First-principles data

Y4AlSiO8N [P2_1/c] by r2SCAN => r2SCAN gap without SOC 4.33 eV [measured: band gap = 4.56 eV (powder, 295 K, diffuse reflectance)]
KAlBr6 [P1] by r2SCAN+rVV10 => density of states effective mass for electrons 8.1 m₀, 300 K effective density of conduction-band states NC 5.8e+20 per cm³, energy separation to the next conduction band 2.65 eV, effective mass of holes 6.3 m₀, hole DOS mass mdh 9.3 m₀, valence-band effective DOS at 300 K 7.1e+20 per cm³
Nb3NiAl3Ge2 [P-62m] by r2SCAN => imaginary dielectric function ε2 (interband only) at 3 eV 17, imaginary dielectric function ε2 (interband only) at 5 eV 16
magnesium pyroborate [P-1] by r2SCAN => shear modulus 66.4 GPa, Young's modulus 170 GPa, Poisson coefficient 0.28, density ρ 2.92 g/cm3, hydrostatic bulk modulus 121 GPa, Ranganathan–Ostoja-Starzewski anisotropy index 1.5 [measured: density = 2.92 g/cm³ (triclinic); Mg2B2O5 (phase not stated): Young's modulus = 264.6 GPa (single crystal, whiskers, presumably along whisker axis)]
LaIn(AsO4)2 [I-4] by HSE06 => computed lowest direct bandgap 3.76 eV, computed Eg^SOC 3.75 eV
Ir2FeAl [Fm-3m] by r2SCAN => saturation magnetic polarisation Js 0.98 T, Fermi-level spin polarization -72 %
lanthanum aluminum germanide [P-6m2] by r2SCAN => imaginary dielectric function ε2 (interband only) at 0.5 eV 49, imaginary dielectric function ε2 (interband only) at 0.75 eV 55, imaginary dielectric function ε2 (interband only) at 1 eV 38, imaginary dielectric function ε2 (interband only) at 1.25 eV 32, imaginary dielectric function ε2 (interband only) at 1.5 eV 37, imaginary dielectric function ε2 (interband only) at 2 eV 12
Cs2RbKF4 [P2/m] by r2SCAN => E_f -2.86 eV atom⁻¹
TlLaIn2Cl6 [R3] by r2SCAN+rVV10 => hole effective mass in the ab plane 2.6 m₀, hole effective mass along c 1.5 m₀
La6Ru3Au [P2_1/m] by r2SCAN => Au 5d orbital occupancy per atom 9.6, occupied Au 5d band center relative to the Fermi level -4.91 eV
CaAuGaAl [Cmc2_1] by r2SCAN => V/N 19.7 Å³/atom
HoPdGa2 [Cmcm] by r2SCAN => volume-specific absorption cross-section σ_abs/V of a small sphere in H₂O (400–700 nm) 17 μm²/μm³, volume-specific absorption cross-section σ_abs/V of a small sphere in H₂O (700–1350 nm) 5.7 μm²/μm³
manganese molybdate [I-4] by r2SCAN+U+rVV10 => E_f -1.90 eV atom⁻¹ [measured: MnMoO4 (C2/m): formation enthalpy = -2.058 eV/atom (298 K, solution calorimetry)]
Y2P4O13 [C222_1] by r2SCAN => conduction-band effective mass 0.57 m₀
Ca2LaCBi [P4/mmm] by r2SCAN+rVV10 => real relative permittivity (n² − k²) at 633 nm 10, imaginary part of the dielectric constant at a wavelength of 633 nm 7.4
InSbSeS2 [P2_1/m] by r2SCAN+rVV10 => electron effective mass along b 0.19 m₀, electron effective mass along an axis tilted 11 degrees from [10−1] 0.33 m₀, electron effective mass along an axis tilted 2 degrees from [101] 1.5 m₀
Hf4AlC2Sb [P-6m2] by r2SCAN => V/N 16.9 Å³/atom
La2MgAl2 [P4/mbm] by r2SCAN => NN Al–Al separation 2.74 angstrom, first-neighbor distance r(Mg–Al) 3.03 angstrom, first-neighbor distance r(La–Al) 3.29 angstrom
Na2LiSc3Se6 [C2/m] by r2SCAN => average QTAIM charge of Na 0.86 e, average QTAIM charge of Li 0.92 e, average QTAIM charge of Sc 1.82 e, average QTAIM charge of Se -1.35 e
ordered LaTe0.2S0.8 [Immm] by r2SCAN+rVV10 => computed Eg^SOC 0.00 eV
Ba2RuAgN [P4/mmm] by r2SCAN+rVV10 => Ba 5p orbital occupancy per atom 6.0, occupied Ba 5p band center relative to the Fermi level -13.52 eV, Ru 4d orbital occupancy per atom 7.2, occupied Ru 4d band center relative to the Fermi level -1.74 eV, Ag 4d orbital occupancy per atom 9.9, occupied Ag 4d band center relative to the Fermi level -4.86 eV
ScNi2P2 [I4/mmm] by r2SCAN => elastic constant C11 284 GPa, elastic constant C12 78.0 GPa, elastic constant C13 130 GPa, elastic constant C33 302 GPa, elastic constant C44 99.9 GPa, elastic constant C66 54.4 GPa
RhIr3 [I4/mmm] by r2SCAN (remark: metallic, and in good metals electrons carry most of the heat) => bulk/shear modulus ratio 1.61, vl 5.70 km/s, shear wave velocity 3.32 km/s, mean sound speed 3.68 km/s, Debye temperature 454 K, κ_min 1.2 W/(m K)
Y4NiGe8 [Pmm2] by r2SCAN => density of states at the Fermi level 0.31 per eV per atom
BaRhPdBi2 [P2_1/m] by r2SCAN+rVV10 => real relative permittivity (n² − k²) at 633 nm -3.4, imaginary part of the dielectric constant at a wavelength of 633 nm 8.2
Cu2CdF8 [I422] by r2SCAN => energy spacing of the two uppermost valence bands 0.01 eV
Ce3NdPm2N6 [C2/m] by r2SCAN => first-neighbor distance r(Ce–N) 2.50 angstrom, first-neighbor distance r(Pm–N) 2.57 angstrom, first-neighbor distance r(Nd–N) 2.59 angstrom
RbTb2Ag3Te5 [Cmcm] by r2SCAN+rVV10 => bulk/shear modulus ratio 1.90, vl 3.05 km/s, shear wave velocity 1.69 km/s, mean sound speed 1.89 km/s, Debye temperature 180 K, κ_min 0.37 W/(m K)
LaCu4Au [F-43m] by r2SCAN => real relative permittivity (n² − k²) at 633 nm 17, imaginary part of the dielectric constant at a wavelength of 633 nm 18
C20H14Cl2N2 [P-1] by r2SCAN+rVV10 => conduction-band effective mass 9.20 m₀
Co2Ni9Zn [P4/mmm] by r2SCAN => R(450 nm) 66 %, R(550 nm) 67 %, R(633 nm) 68 %, R(650 nm) 68 %
BaMo2(P2O7)2 [C2/c] by r2SCAN+U => average atomic basin volume of barium from Bader analysis 24.7 Å³, average atomic basin volume of molybdenum from Bader analysis 12.8 Å³, average atomic basin volume of phosphorus from Bader analysis 2.8 Å³, average atomic basin volume of oxygen from Bader analysis 15.5 Å³